Simulation summary

Al3GaO4 [P1, #1], +1.2% uniaxial strain along [001]
functional: SCAN+rVV10
average volume per atom: 15 Å³ per atom

TiW2 [Fd-3m, #227]
functional: AM05
average volume per atom: 17 Å³ per atom

AuCuIn2Te4 [I-42m, #121]
functional: r2SCAN+D3(BJ)-ATM
average volume per atom: 31 Å³ per atom

Pb3SnSTe3 [R3m, #160], -1% uniaxial strain along [0001]
functional: AM05
average volume per atom: 31 Å³ per atom

cadmium(II) chloride [P-3m1, #164]
functional: rev-vdW-DF2
average volume per atom: 25 Å³ per atom
observed: CdCl2 (R-3m): volume 24.94 Å³/atom (diffraction)

silver aluminum diselenide [P-4m2, #115]
functional: PBEsol
average volume per atom: 24 Å³ per atom
observed: AgAlSe2 (I-42d): volume 23.83 Å³/atom (diffraction)

MgInAlSe4 [I-4, #82]
functional: PET-OMat-S (machine-learned potential)
average volume per atom: 28 Å³ per atom

Sn3Si5GeC3 [Cm, #8], +3% biaxial strain in the (001) plane
functional: r2SCAN
average volume per atom: 19 Å³ per atom

CdY2SiO6 [R-3, #148]
functional: AM05
average volume per atom: 12 Å³ per atom

TiAs2O6Cl2 [P-3, #147]
functional: LDA
average volume per atom: 19 Å³ per atom

Ce3AlN [Pm-3m]
functional: r2SCAN
remark: doubtful
average volume per atom: 24 Å³ per atom

ZnCdSSe [Pmc21, #26]
functional: PBEsol
average volume per atom: 23 Å³ per atom

PbP [P-3m1]
functional: r2SCAN+rVV10
average volume per atom: 24 Å³ per atom

NaSrTeI [R3m]
functional: r2SCAN
average volume per atom: 37 Å³ per atom

Zn4SSe3 [P-4m2, #115]
functional: r2SCAN
average volume per atom: 22 Å³ per atom

TiCu3 [Fm-3m]
functional: MACE-MPA-0 (machine-learned potential)
average volume per atom: 13 Å³ per atom

MgVGe [P4/nmm]
functional: r2SCAN
average volume per atom: 17 Å³ per atom

Sc3InN4 [C2/m, #12]
functional: SOGGA
average volume per atom: 11 Å³ per atom

ZrMoS4 [Pmmn]
functional: r2SCAN+D3(BJ)
average volume per atom: 20 Å³ per atom

Ga4N3P [P-43m, #215]
functional: PET-OMAD-S (machine-learned potential)
average volume per atom: 13 Å³ per atom

Pt5Sn [P-62m, #189]
functional: r2SCAN
average volume per atom: 16 Å³ per atom

Mo2Ru3Al [P4/mmm, #123]
functional: MS2
average volume per atom: 14 Å³ per atom

MoCu [P21/m, #11]
functional: EAM (force field)
average volume per atom: 15 Å³ per atom

Al2NP [R3m, #160], -4.5% biaxial strain in the (0001) plane
functional: PET-OMat-S (machine-learned potential)
average volume per atom: 14 Å³ per atom